Formula; Space group; Case; observed; Theory; Volume per atom [A^3/atom]
trigonal Ta3Nb3CN2; P3m1; (0001) biaxial strain, ε = -1.5%; -; MACE-MPA-0 (machine-learned potential); 13.3
LiZnAuSn; F-43m; at 6 GPa; -; LDA; 15.7
orthorhombic PdZnPb8; C222; -; -; PET-OMAD-S (machine-learned potential); 27.6
hexagonal WMo3C4; P6_3/mmc; (0001) biaxial strain, ε = +1.2%; -; r2SCAN; 10.7
cubic palladium monosilicide (PdSi); F-43m; P = 12 GPa; PdSi (Pnma) at ambient pressure: volume 14.65 Å³/atom (diffraction); PBEsol; 17.8
rhombohedral TiZrO4; R-3m; P = 3 GPa; -; rigid-ion Morse (force field); 10.4
Cr2Nb4C3; P-3m1; -; -; PET-OMat-S (machine-learned potential); 12.9
orthorhombic PtNiSi2; Pmc2_1; -; -; PET-OMat-S (machine-learned potential); 13.7